Task: estimate the r²SCAN result for the (001) surface of YPdAu (Cmcm).
Answer: E$_{surf}$ 1.21 J m⁻²

Task: estimate the r²SCAN result for Ca$_{2}$Rh$_{2}$Sb (11$\bar{1}$) (C2/c, #15).
Answer: E$_{ad}$ of O using r²SCAN -1.68 eV, E$_{ad}$ of C using r²SCAN 1.93 eV and carbon adsorption energy minus oxygen adsorption energy with the r2SCAN meta-GGA functional 3.609 eV

Q: What does r²SCAN give for V$_{2}$GaN MAX phase (10$\bar{1}$2)?
A: The workfunction is 3.82 eV.

Q: What does the study of a defect in DD-RSH-CAM (with r2SCAN's lattice and size correction) give for F$_{\mathrm{i}}$ in hexagonal Dy$_{2}$O$_{3}$ (remark: 4f levels left out)?
A: The DD-RSH-CAM donor ionization energy is 4.39 eV, the acceptor charge transition level (CTL) of the defect above E$_{V}$ in DD-RSH-CAM is 2.52 eV and the distance of the deepest charge transition level from the closer band edge, calculated with DD-RSH-CAM is 2.52 eV.

Q: What does r²SCAN give for Lu$_{7}$ScNb$_{8}$C$_{16}$ (P$\bar{1}$, #2) (spin polarization neglected)?
A: The enthalpy of formation is -0.69 eV/atom.

Q: What does r2SCAN+U give for La$_{15}$Cu$_{16}$SnO$_{48}$ (P1, #1)?
A: The incompressibility is 168 GPa.

Task: estimate the r²SCAN result for perovskite CaMnO$_{3}$ (Pnma, #62).
Answer: Wulff shape elongation 1, average surface energy γ$_{avg}$ of the Wulff particle 1.363 J m⁻² and formation energy of a 5-nanometer particle -2.509 eV/atom

Q: What does r²SCAN give for V$_{\mathrm{Co}}^{0}$ in Fe$_{2}$Co (I4/mmm, #139)?
A: The vacancy-induced Δμ$_{tot}$ is -1.59 μ_B.

Q: What does HSE give for CsCuO2 (Cmcm)?
A: The volume is 22.1 Å3/atom.
Measurements on it find a volume of 21.59 Å³/atom (diffraction).

Task: estimate the r²SCAN result for Pb$_{2}$TeO$_{5}$ (10$\bar{1}$) (C2/c, #15).
Answer: E$_{surf}$ 0.46 J m⁻²

Q: What does RPBE give for the (113) surface of Sc2NiGa8 (P4/mmm)?
A: The RPBE molecular adsorption energy of N$_{2}$ is -0.25 eV.

Task: estimate the r2SCAN+rVV10 result for Nd$_{3}$ZnO (Cmcm, #63).
Answer: volume 23.1 Å3/atom

Q: What does r2SCAN+rVV10 give for Ca$_{2}$Rh$_{2}$As (Fdd2, #43)?
A: The enthalpy of formation is -0.81 eV/atom.

Task: estimate the HSE result for MoTc$_{2}$P$_{12}$ (C2/c, #15).
Answer: calculated direct band gap 0.83 eV and calculated E$_{g}$ (with SOC) 0.48 eV

Task: estimate the r²SCAN result for FeCo$_{2}$Ge$_{2}$ (Pmma, #51).
Answer: density ρ 8.39 g/cm³, energy relative to competing phases 111 meV atom⁻¹, energy of cohesion 4.42 eV/atom and D(E$_{F}$) 0.71 per eV per atom

Task: estimate the r²SCAN result for the (103) surface of HfCo2B2 (I4/mmm) (no spin).
Answer: E$_{surf}$ 2.87 J m⁻²